Task: estimate the DFT (LDA) result for BeCd<sub>2</sub>SSe<sub>2</sub> (space group I-4m2, #119).
Answer: harmonic mean of the directional hole effective masses 0.245 m_0

Task: estimate the DFT-PBEsol result for Al<sub>3</sub>CoTaTi (space group Amm2, #38) (+1.5% biaxial strain in the (010) plane).
Answer: N(E) within ~0.2 eV of E<sub>F</sub> 0.468 states/eV per atom, strain energy per atom 3.834 meV/atom and half-trace of the in-plane stress tensor (compression negative) 2.893 GPa

Task: estimate the DFT-PBE result for tetragonal O<sub>3</sub>PbTi (at 4 GPa).
Answer: lowest zone-center optical phonon frequency (negative if imaginary) 88.81 cm⁻¹, mean clamped-ion dielectric constant 7.136, isotropically averaged refractive index n(λ → ∞) 2.671 and optical birefringence (extraordinary minus ordinary) -0.110
When O3PbTi (P4mm) at ambient pressure is measured, the electronic permittivity is 6.25. When O3PbTi (tetragonal, P4mm) at ambient pressure is measured, the refractive index is 2.75 (at 589 nm).

Q: What does vdW-DF-cx give for V3Mn3Ga2N2 (space group P-4m2)?
A: The N(E) within ~0.2 eV of E<sub>F</sub> is 0.845 states/eV per atom, the spin polarisation near the Fermi level is -2.63 % and the maximum site-projected spin moment is 2.076 Bohr magnetons.

Task: estimate the DFT-PBE result for Cl<sub>6</sub>Cs<sub>2</sub>LiSc (space group R-3m, #166).
Answer: harmonic mean of the directional hole effective masses 1.967 m_0

Task: estimate the DFT-PBE result for AuCoCuFe (space group Pmm2, #25).
Answer: distance from Au to its farthest first-shell neighbor 3.036 Å

Q: What does DFT-PBEsol give for Fe<sub>4</sub>MnV (space group P-6m2, #187) (+3% biaxial strain in the (0001) plane, other dimensions held) (remark: doubtful)?
A: The maximum site-projected spin moment is 2.996 Bohr magnetons, the strain energy per atom is 25.21 meV/atom and the half-trace of the in-plane stress tensor (compression negative) is 11.20 GPa.

Task: estimate the SCAN result for CN<sub>3</sub>V<sub>4</sub> (space group Pm-3m, #221).
Answer: volume 9 Å3/atom

Task: estimate the DFT-PBEsol result for AgSeVO5 (space group Pbcm) (-0.75% biaxial strain in the (100) plane).
Answer: distance from V to its farthest first-shell neighbor 1.983 Å and out-of-plane strain ε<sub>⊥</sub> for the (100) orientation 1.397 %

Q: What does DFT-PBEsol give for BiNbO<sub>6</sub>Pb<sub>2</sub> (space group Pmm2, #25)?
A: The average electron effective mass is 0.55 m_0.

Q: What does RPBE give for B20 CoSi (space group P2<sub>1</sub>3, #198) (at 4 GPa)?
A: The volume is 11 Å3/atom.

Q: What does DFT-PBEsol give for Ir<sub>3</sub>La (space group R-3m, #166) (-1.6% biaxial strain in the (0001) plane)?
A: The volume is 18 Å3/atom.

Task: estimate the DFT-HSE06 result for a sheet of WMoS4 (remark: doubtful: the step to a band edge, which was taken from another method's bands, may not hold here).
Answer: calculated minimum vertical band gap 0.253 eV

Task: estimate the MACE-MPA-0 (machine-learned potential) result for BiO<sub>3</sub>Sc (space group P4mm, #99) (at 12 GPa).
Answer: volume 13 Å3/atom
Measurements on BiO3Sc (C2) at ambient pressure find a volume of 13.73 Å³/atom (diffraction).

Q: What does r2SCAN+rVV10 give for cubic perovskite CoLaO<sub>3</sub> (at 10 GPa) (remark: doubtful)?
A: The net magnetization is 0.0 μB/atom.
Experiment gives CoLaO3 (phase not stated) a saturation moment per atom of 0.14 μB (epitaxial film under tensile strain).

Q: What does DFT-PBEsol give for ZnI2O6 (space group P21) (-1.5% biaxial strain in the (001) plane)?
A: The volume is 14 Å3/atom.

Task: estimate the WC result for TaSe4 (space group P4/mcc).
Answer: N(E) within ~0.2 eV of E<sub>F</sub> 0.254 states/eV per atom

Q: What does DFT-r2SCAN give for Sc2O3 (space group R-3c) (remark: doubtful)?
A: The harmonic mean of the directional hole effective masses is 1.369 m_0.

Task: estimate the DFT-PBE result for an isolated sheet of CuI<sub>2</sub>O<sub>2</sub>Sr<sub>2</sub> (remark: doubtful).
Answer: N(E) within ~0.2 eV of E<sub>F</sub> 0.141 states/eV per atom

Task: estimate the DFT-r2SCAN result for Ag<sub>5</sub>HfSn<sub>2</sub> (space group Pmm2, #25) (+2% biaxial strain in the (100) plane, other dimensions held).
Answer: average distance from each atom to its closest neighbor 2.938 Å, minimum first-shell distance around Hf 2.966 Å and distance from Hf to its farthest first-shell neighbor 3.360 Å

Task: estimate the SevenNet-l3i5 (machine-learned potential) result for SnSi2Ge3 (space group Imm2) (-1% uniaxial strain along [010]) (remark: without LO-TO splitting).
Answer: highest optical phonon frequency at Γ 347 cm⁻¹

Q: What does DFT (LDA) give for GaO<sub>3</sub>Sc (space group P6<sub>3</sub>/mmc, #194)?
A: The calculated minimum vertical band gap is 3.002 eV.

Task: estimate the GFN1-xTB (tight binding) result for 2H-S<sub>2</sub>W (+3% biaxial strain in the (0001) plane, other dimensions held).
Answer: lowest zone-center optical phonon frequency (negative if imaginary) 20.22 cm⁻¹

Q: What does DFT-r2SCAN give for AlInN<sub>6</sub>Sc<sub>4</sub> (space group C2/m, #12)?
A: The average electron effective mass is 0.43 m_0.